SrCrO2 (Cmcm)
functional: r2SCAN+U+rVV10
largest atomic moment: 2.82 μB
magnetisation: 0.00 T
lead of parallel spins over the best other order: -209 meV per magnetic atom

ScFeO3 (Pnma)
functional: r2SCAN+U
shear modulus: 90 GPa
Young's modulus: 235 GPa

strontium indium sulfide (R-3m)
functional: HSE06
volume: 28.0 Å³ per atom
experimental value: SrIn2S4 (Fddd): volume = 25.66 Å³/atom (diffraction)

chalcopyrite copper indium sulfide
functional: r2SCAN
volume: 21.2 Å³ per atom
experimental value: volume = 21.22 Å³/atom (diffraction)

CrCaCs2F6 (I4/mmm)
functional: r2SCAN+U
remark: the magnetic order is undecided
largest atomic moment: 3.13 μB
magnetisation: 0.27 T
lead of parallel spins over the best other order: 0.0 meV per magnetic atom

Mn3Pd2Pt (P4/mmm)
functional: PBE
magnetic moment: 0.00 μB per atom

SnGeF8 (Cmmm)
functional: r2SCAN+rVV10
density: 4.83 g/cm³
energy above competing phases: 6 meV/atom
cohesive energy: 4.08 eV/atom

KMn5O10 (I4/m)
functional: r2SCAN+U
remark: the magnetic order is undecided
magnetic moment: 0.25 μB per atom

NbTiZr (P3m1)
functional: PBE
volume: 19.5 Å³ per atom

VTa2S6 (Cm)
functional: r2SCAN+rVV10
calculated least direct gap: 0.69 eV

PbCdCaSr (F-43m)
functional: r2SCAN
formation energy: -0.58 eV per atom

Al2Se3 (Cc)
functional: r2SCANh
volume: 25.2 Å³ per atom
experimental value: volume = 24.63 Å³/atom (diffraction)

Al8Ti5 (C2/m)
functional: r2SCAN
magnetic moment: 0.05 μB per atom

CoRb2I4 (P2_1/m)
functional: PBE
largest atomic moment: 2.30 μB
magnetisation: 0.00 T
lead of parallel spins over the best other order: -3 meV per magnetic atom

AuAg2PS4 (C2)
functional: r2SCAN+rVV10
formation energy: -0.19 eV per atom

KLuO2 (R-3m)
functional: r2SCAN
calculated least direct gap: 4.30 eV

VTcCl6 (R3)
functional: r2SCAN+U
density: 3.08 g/cm³
energy above competing phases: -41 meV/atom

Au3Cs4NH2 (Amm2)
functional: HSE06
calculated band gap: 1.44 eV

ZnIr2La2 (P4/mbm)
functional: r2SCAN
formation energy: -0.56 eV per atom

MnLiGeF7 (Pnn2)
functional: r2SCAN+rVV10
largest atomic moment: 4.17 μB
magnetisation: 0.00 T
lead of parallel spins over the best other order: -15 meV per magnetic atom

Ga2Eu (Cmmm)
functional: r2SCAN
bulk modulus: 52 GPa

WCsSbO6 (Ima2)
functional: r2SCAN
volume: 15.3 Å³ per atom

FeCuKF6 (P4/nmm)
functional: r2SCAN+U
largest atomic moment: 4.02 μB
magnetisation: 0.00 T
lead of parallel spins over the best other order: -110 meV per magnetic atom

LiMn2TeO6 (Pc)
functional: r2SCAN
magnetic moment: 0.00 μB per atom

MnCu2SiTe4 (I-42m)
functional: r2SCAN
largest atomic moment: 4.37 μB
magnetisation: 0.00 T
lead of parallel spins over the best other order: -5 meV per magnetic atom

HBr2 (P2_1/c)
functional: HSE06
calculated least direct gap: 3.18 eV

Mn3TeCl4 (R-3m)
functional: r2SCAN+U+rVV10
formation energy: -1.31 eV per atom

TlTeBrCl6 (P3m1)
functional: HSE06
calculated least direct gap: 3.27 eV

MnNaF4 (C2/m), start: HSE06
functional: spin-polarised G0W0 from HSE06
margin from the conduction edge up to the lowest empty d level by G0W0 from HSE06: 0.00 eV

AlGeSbO6 (P4_2nm)
functional: r2SCAN
shear modulus: 140.1 GPa
Young's modulus: 351 GPa

CaAuZn2Al4 (P4/mmm)
functional: r2SCAN
formation energy: -0.37 eV per atom

LiRbCs2S2 (P2_1/m)
functional: HSE06
calculated band gap: 3.10 eV